rSCAN gives wurtzite CdS (P63mc) a volume of 25.4 Å³/atom. When it is measured, the volume is 25.12 Å³/atom (diffraction). OFR2 gives A15 Nb₃Au (+3% isotropic strain within the (111) plane) a density of states within about 0.2 eV of the Fermi level of 1.374 states/eV per atom, an energy relative to the unstrained cell of 18.38 meV/atom and a mean in-plane stress, positive in tension of 5.881 GPa. DFT-HSE06 predicts that LaCuIrP₂ (I4̄m2) (remark: without LO-TO splitting) has a top optical phonon of 298 cm-1. r2SCAN-L gives RhTe₅ (Cmmm) (under 1.5 GPa pressure) a calculated band gap of 0.00 eV. DFT (LDA) gives GaSCl (P21/m) (remark: without LO-TO splitting) a top optical phonon of 432 cm-1. DFT-PBEsol predicts that Fr₆O₂IBr (P6̄m2) (remark: without LO-TO splitting) has a top optical phonon of 302 cm-1. DFT-PBEsol gives TaNbRuN₃ (Amm2) a calculated band gap of 0.00 eV. r2SCAN+D3(BJ) gives BaSr₃Mg₂As₂P₂ (Cm) (remark: doubtful: it includes the strain energy of another functional's geometry) an energy of formation of -1.25 eV/atom. DFT-PBEsol predicts that CdMg₂Se₃ (Immm) (remark: without LO-TO splitting) has a top optical phonon of 232 cm-1. DFT-HSE06 gives Cu₂ZnHfS₄ (I4̄2m) (remark: doubtful) a hole mass (harmonic mean over directions) of 3.397 m_e. DFT-PBEsol gives Mg5Se2Te3 (I-4m2) an energy of formation of -0.97 eV/atom. DFT-HSE06 gives rutile-type TaO₂ a calculated band gap of 0.00 eV. In experiments on TaO2 (P42/mnm), the band gap is 0.3 eV (film, spectroscopic ellipsometry). DFT (LDA) gives Ba₂SrRuO₆ (I4/m) (remark: not the ground state) a net moment of 0.18 μB/atom. DFT-r2SCAN predicts that PtAu₂ (C2/m) (uniaxial [100] strain of -2.4%) (remark: doubtful) has an energy relative to the unstrained cell of 0.850 meV/atom. DFT-r2SCAN gives beta-MoGe₂ (+1.5% shear, axes [001] and [100]) (remark: without LO-TO splitting) a top optical phonon of 265 cm-1. DFT-r2SCAN gives Y4SeS5 (Cm) an energy of formation of -2.39 eV/atom.